Calculated properties

compound	space group	system	method	result	lab value
Ga₂Ir	Immm	-	r2SCAN+SOC	mean atomic volume 14 Å^3/atom	Ga2Ir (Cmcm): volume = 15.32 Å³/atom (diffraction)
PtMn₂W	P4/mmm	+1.6% uniaxial deformation along [110]	PET-OMat-S (machine-learned potential)	mean atomic volume 14 Å^3/atom	-
Ti6Cd2Cu	Fmmm	-	DFT (PBEsol)	mean atomic volume 17 Å^3/atom	-
InHgBa₂	Fm3̄m	-	DFT (PBEsol)	lowest optical phonon frequency at Γ (imaginary shown as negative) 44.62 cm^-1	-